Calculated properties

formula  space group  system  method  remark  result  lab value
hafnium titanate  Pmn21  at 20 GPa  GGA-PBE  -  CBM effective mass 1.43 m0  -
Pb4SSeTe2  Pmm2  -0.8% biaxial strain in the (001) plane  GGA-PBE  -  hole effective mass (harmonic mean over directions) 0.124 m0; E(ε) − E(0) 1.073 meV/atom; average in-plane stress (tensile positive) -0.679 GPa  -
SnLi4O4  P-1  -  MACE-MPA-0 (machine-learned potential)  -  E_f -1.94 eV atom⁻¹  -
SiGe  P-3m1  -4.5% uniaxial strain along [0001], other dimensions held  Tersoff (force field)  without LO-TO splitting  highest phonon wavenumber at q = 0 (without LO–TO splitting) 550 cm-1  Si0.5Ge0.5 (diamond-type random alloy, Fd-3m): highest zone-centre phonon = 490 cm⁻¹ (film, 300 K, Raman scattering)
W2TiHfSi4  Pm  -  GGA-PBEsol  -  average DOS within approximately ±0.2 eV of the Fermi level 0.635 states/eV per atom  -
ZnSe  R3m  on the lattice of ZnS  PBEsol+D3(BJ)+U  -  theoretical smallest valence-to-conduction band gap at the same k-point 2.439 eV  unstrained ZnSe (F-43m): band gap = 2.71 eV (direct)
germanium difluoride  Pnma  +3% biaxial strain in the (010) plane, other dimensions held  LDA  -  theoretical band-gap energy 3.98 eV  -
TiNiSi2  P4/mmm  -1.5% biaxial strain in the (001) plane  GGA-PBEsol  -  mean atomic volume 12.3 Å³/atom  -
CdK6Cl8  Fm-3m  -  GGA-PBE  -  E_f -1.84 eV atom⁻¹  -
CrPdO2  C2/m  -1.5% uniaxial strain along [010]  revPBE  -  net spin moment 0.00 μB/atom  -
SnZrO3  Pm-3m  -  GGA-PBEsol  -  a 4.130 angstrom; mass density 6.078 g/cm³; mean nearest-neighbour (NN) spacing 2.236 angstrom  -
Fe2Co2PtNi3  P4mm  -3% uniaxial strain along [001]  EAM (force field)  -  mean atomic volume 11.4 Å³/atom  -